| formula | space group | case | method | remark | result | lab value |
|---|---|---|---|---|---|---|
| Co2FeAl | Fm-3m | - | DFT-r2SCAN | - | mean Fermi velocity 5.855 10⁵ m/s; largest spin moment on one atom 2.930 μB | CoFe0.5Al0.5 (Pm-3m): ordered moment = 2.68 μB (film, 10 nm, for Fe, 300 K, XMCD sum rules) |
| hcp Re | - | - | DFT-PBEsol | doubtful | mean Fermi velocity 5.160 10⁵ m/s | - |
| PbGeNAs | P3m1 | - | DFT (LDA) | doubtful | mean Fermi velocity 10.21 10⁵ m/s | - |
| L21 TiCo₂Sn | - | at 3 GPa | DFT-PBEsol | - | mean Fermi velocity 2.951 10⁵ m/s; largest spin moment on one atom 1.014 μB | TiCo2Sn (Fm-3m) at ambient pressure: ordered moment = 1.03 μB (for Co, Moment per Co) |
| NaNbO₂ | R-3m | - | DFT-PBE | doubtful | mean Fermi velocity 3.710 10⁵ m/s | - |
| NaCuF₂ | P4/mmm | - | optB88-vdW | - | mean Fermi velocity 1.823 10⁵ m/s | - |
| ZrBr | R-3m | - | r²SCAN+rVV10 | - | mean Fermi velocity 1.864 10⁵ m/s | - |
| CsCl-type MgPd | Pm-3m | - | DFT (LDA) | doubtful | mean Fermi velocity 6.090 10⁵ m/s | - |
| MgIn3 | Pm-3m | - | DFT-PBEsol | doubtful | mean Fermi velocity 12.86 10⁵ m/s | - |
| B2 ZnAu | Pm-3m | - | DFT-PBEsol | doubtful | mean Fermi velocity 14.83 10⁵ m/s | - |
| FeCoMnNi | Pmmm | on the lattice of FeCoPtNi | LDA (VWN) | doubtful | mean Fermi velocity 2.221 10⁵ m/s | - |
| Nb₂CN | P3m1 | - | DFT-r2SCAN | doubtful | mean Fermi velocity 3.436 10⁵ m/s | - |
| Ag₂CuAl | P3m1 | +1.6% uniaxial strain along [11-20], other dimensions held | PBE+D3 | doubtful | mean Fermi velocity 9.241 10⁵ m/s | - |
| SnGe | P6₃/mmc | at 4 GPa | DFT-r2SCAN | doubtful | mean Fermi velocity 11.10 10⁵ m/s | - |
| Mg₂CdPb | F-43m | - | PBE+D3(BJ) | doubtful | mean Fermi velocity 8.583 10⁵ m/s | - |
| TaNbAsP | Imm2 | +1.5% biaxial strain in the (001) plane, other dimensions held | DFT-PBEsol | - | mean Fermi velocity 3.406 10⁵ m/s | - |